Simulation summary

AgZn6Ga8 (space group R-3); r2SCAN; average volume per atom: 17 A^3/atom
C15H19NO5 (space group P-1); r2SCAN+rVV10; average volume per atom: 9 A^3/atom
SrYRh2Zn (space group Imm2); r2SCAN; average volume per atom: 21 A^3/atom
CaCoO3 (space group P2_1/m); r2SCAN+U; average volume per atom: 10 A^3/atom
Y2CuAl3 (space group P3m1); r2SCAN; average volume per atom: 21 A^3/atom
La2Pd2AsPO2 (space group P4mm); r2SCAN; average volume per atom: 18 A^3/atom
Hf4Mn3Ru (space group P4/mmm); r2SCAN; average volume per atom: 16 A^3/atom
Mg3Hf2NbN6 (space group C2/m); r2SCAN; average volume per atom: 11 A^3/atom
C16H36Ag2N8O8 (space group P-1); r2SCAN+rVV10; average volume per atom: 8 A^3/atom
marcasite-type MnSb2 (space group Pnnm); r2SCAN; average volume per atom: 24 A^3/atom
Cs2ThBr4Cl2 (space group C2/m); r2SCAN+rVV10; average volume per atom: 36 A^3/atom
Rb2Hg3Cl8 (space group C2/m); r2SCAN+rVV10; average volume per atom: 31 A^3/atom
LaYGe2 (space group Pmc21); r2SCAN; average volume per atom: 25 A^3/atom
Rb3GeS3 (space group C2/m); r2SCAN+rVV10; average volume per atom: 31 A^3/atom
YZrAu (space group P2_1/m); r2SCAN; average volume per atom: 24 A^3/atom
Li2MgHfO4 (space group I-4m2); r2SCAN; average volume per atom: 10 A^3/atom
SrAg2HfF8 (space group Pmmm); r2SCAN; average volume per atom: 15 A^3/atom
MoPt2Ag (space group P4/mmm); r2SCAN; average volume per atom: 16 A^3/atom
TiPtAl (space group P-62c); r2SCAN; average volume per atom: 16 A^3/atom
K2HgCl4·H2O (space group Pbam); r2SCAN; average volume per atom: 21 A^3/atom [experiment: volume = 21.38 Å³/atom (diffraction)]
Sc6Ni2Zn (space group Immm); r2SCAN; average volume per atom: 20 A^3/atom
Ag2GaAsSe4 (space group I-4); r2SCAN+rVV10; average volume per atom: 26 A^3/atom
Ba4MgIr3O12 (space group R-3m); r2SCAN; average volume per atom: 14 A^3/atom
HfZrFe (space group C2/m); r2SCAN; average volume per atom: 19 A^3/atom
Y3Te4 (space group Pbam); r2SCAN+rVV10; average volume per atom: 33 A^3/atom
C12H19BO3 (space group P-1); r2SCAN+rVV10; average volume per atom: 8 A^3/atom
Ca3Mg3In8 (space group Immm); r2SCAN; average volume per atom: 26 A^3/atom
Rb2Pu3Se6 (space group C2/m); r2SCAN+rVV10; average volume per atom: 34 A^3/atom
C11H16O6 (space group P2_1); r2SCAN+rVV10; average volume per atom: 9 A^3/atom
RbSrPuCl6 (space group P-31c); r2SCAN+rVV10; average volume per atom: 34 A^3/atom
Y5Ir4Si14 (space group P2_1/c); r2SCAN; average volume per atom: 17 A^3/atom
TbPdTl (space group P-62m); r2SCAN; average volume per atom: 22 A^3/atom [experiment: volume = 21.80 Å³/atom (diffraction)]